formula, space group, system, method, remark, result, experiment
FeAu2SiS4, -, sheet, DFT-PBEsol, -, largest single-site spin moment (m_max) 3.118 Bohr magnetons, -
hexagonal La2O3, -, -, DFT-r2SCAN, without LO-TO splitting, ω_max(Γ) 441 cm-1, "highest zone-centre phonon = 408 cm⁻¹ (single crystal, Raman spectroscopy)"
rhombohedral YTaO2S2, #166, -, DFT-r2SCAN, -, computed Eg 0.00 eV, -
trigonal Al2BAs3, #156, -, DFT-PBE, doubtful: the gap is so narrow that the bands may be inverted, directional harmonic mean hole mass ⟨1/mh*⟩⁻¹ 0.197 m₀, -
K2TaNbO6, Fm-3m, -, DFT-r2SCAN, doubtful, mean NN distance 2.164 Å; d_min(Nb–any atom) 1.998 Å, -
trigonal ordered Sn0.25Si0.75, #156, under biaxial strain of -1.6% in the (0001) plane, PW91, -, cell volume per atom 23.7 Å^3/atom, -
rhombohedral LiSbS3, #161, -, DFT-PBE, -, Debye temperature from elastic wave velocities 317.5 K, -
RbZn4As3, P4/mmm, -, DFT-PBE, without LO-TO splitting, ω_max(Γ) 217 cm-1, -
trigonal TiPt4Te6Se4, #156, under biaxial strain of +1.2% in the (0001) plane, rev-vdW-DF2, -, computed Eg 0.00 eV, -
tetragonal Rb2FCl, #123, -, PET-MAD-S 1.6 (machine-learned potential), -, C44 8.29 GPa; νH 0.249; polycrystalline longitudinal elastic wave velocity vl 3.458 km s⁻¹; polycrystalline shear wave velocity 2.000 km s⁻¹; Debye temperature from elastic wave velocities 211.6 K, -
rhombohedral BiCoO3, #161, under biaxial strain of -2% in the (0001) plane, DFT-PBEsol, -, unit cell dimension a 5.298 Å; lattice parameter c 13.16 Å; crystal density 9.838 g/cm³; mean NN distance 1.985 Å; shortest Co–X distance (X in the first shell) 1.896 Å; longest center-to-vertex distance in the Co coordination polyhedron 1.943 Å, -
CuPt-ordered In2AsSb, R3m, -, PET-OMAD-S (machine-learned potential), -, E_f -0.11 eV/atom, -